Formula  Space group  System  Method  Remark  Result  measured
ordered K0.5Rb0.5UO3  Fm-3m  -  DFT (PBEsol)  -  polycrystalline shear modulus in the Voigt-Reuss-Hill approximation 70.91 GPa; polycrystalline Young's modulus (Hill) 182.4 GPa; maximum zone-centre phonon frequency ω_max of the modelled cell 791.9 cm-1; largest single-site spin moment (m_max) 0.846 μB; mixing energy relative to RbUO3 and KUO3 in the Pm-3m structure 0.436 meV/atom; ν (Hill average) 0.286  -
Ba2 Bi1 O6 Ta1  R-3  Sn on the Ta site, 1 in 4  DFT-LDA  doubtful: it includes the strain energy of another functional's geometry  energy of substitution 6.63 eV  -
Rh5 Ti1(100) surface  Cmmm  3.8 Å film  vdW-DF3-opt1  doubtful: it includes the strain energy of another functional's geometry  surface energy per unit area 2.83 J m-2  -
CdHg3Te4  Pmn21  I substituting for Te (site 2 of 3), 1 in 16  r2SCAN meta-GGA  -  a 9.360 Å; cell length b 8.121 Å; c-axis lattice parameter 7.640 Å; average nearest-neighbor distance at the 4-coordinate dopant site 3.208 Å; relative variation of the volume per atom 2.275 %  -
β-tellurium monoiodide  -  -  r²SCAN+D3(BJ)  -  a 15.70 Å; cell length b 4.206 Å; c-axis lattice parameter 12.24 Å  a = 15.383, b = 4.182, c = 11.999 Å (crystal structure determination, on the paper's own axes)
Cu1 P1 S1  Pnma  -  r2SCAN meta-GGA  -  a 11.08 Å; cell length b 3.549 Å; c-axis lattice parameter 5.281 Å; density ρ 4.050 g/cc; ⟨dNN⟩ 2.144 Å; min. internuclear distance 2.116 Å  -
Bi1 Cr4 Se8  R-3m  neutral B in an interstitial position, 26-atom cell, from the pure elements  r2SCAN meta-GGA  -  formation enthalpy 1.63 eV  -
IST  C2/m  -  DFT (PBEsol)  -  DOS near EF (about ±0.4 eV) 0.307 states/eV per atom  -
lanthanum yttrium oxide  R-3  -  DFT (PBEsol)  -  volume per atom 15.7 Å³/atom  -
Au8Sb  -  (110) film, about 13 Å thick, with Ag for the outermost Au  HISS  -  DOS near EF (about ±0.2 eV) 0.261 states/eV per atom  -
ordered Fe3Ge0.5Si0.5  P4/mmm  neutral antisite Fe on the Ge sublattice, 32-atom cell  r2SCAN meta-GGA  -  DOS near EF (about ±0.4 eV) 0.532 states/eV per atom; spin polarisation near the Fermi level -24.17 %; total spin magnetic moment of the cell 60.67 μB; largest single-site spin moment (m_max) 2.789 μB  -
Hf1 S9 Se1 Sn4  Cm  two-dimensional structure, 2 layers  HSEsol  -  EA 5.49 eV  -
P1 Pt1 S1  P2_13  -  rev-vdW-DF2  -  calculated bandgap 0.00 eV  -
As1 K1 Rb2(0001) surface  P6_3/mmc  10.7 Å film  HSE06 hybrid DFT  -  ⟨dNN⟩ 3.539 Å; distance between the top and bottom atomic planes of the slab 9.173 Å; min. internuclear distance 3.413 Å  -
Bi2 P1 Ti6  -  (10-10)-oriented film, about 12 Å thick (on the ordered crystal's own axes)  HSE06 hybrid DFT  -  calculated bandgap 0.00 eV  -
Ir1 Pt1 Rh2(110) surface  P4/mmm  7.6 Å film  r²SCAN+SOC  -  surface energy per unit area 2.67 J m-2  -
platinum(II) sulfide  P4_2/m  -  r2SCAN meta-GGA  -  a 6.450 Å; c-axis lattice parameter 6.616 Å  -
Au13 Pd3  Amm2  neutral Au vacancy (site 3 of 7), 32-atom cell  r2SCAN meta-GGA  -  mean outward NN displacement Δr around the defect -0.054 Å; max. displacement of host atoms 0.133 Å  -
Mg1 Sn1 Tm1(100) surface  I4/mmm  4.4 Å film  DFT (PBEsol)  -  work function φ 3.50 eV  -
Ag1 Au2 Pd9  P4/mmm  neutral Au vacancy, 24-atom cell  DFT (PBEsol)  -  DOS near EF (about ±0.4 eV) 1.202 states/eV per atom  -
Cu2 Rh2 Zn3  R-3m  -  WC  -  DOS near EF (about ±0.2 eV) 0.444 states/eV per atom  -
TaReSi  P-62m  (10-10) surface, 11.8 Å film  r2SCAN meta-GGA  -  DOS near EF (about ±0.2 eV) 0.331 states/eV per atom  -
Cl2 Lu2 Pb1  R-3m  two-dimensional structure, 2 layers  r²SCAN+rVV10  -  DOS near EF (about ±0.2 eV) 0.129 states/eV per atom  -
Al2 In2 N7 Sc3  R3m  O on the N site (site 7 of 7), 14.3% O  TASK  -  calculated gap between the highest occupied and lowest unoccupied levels 0.000 eV  -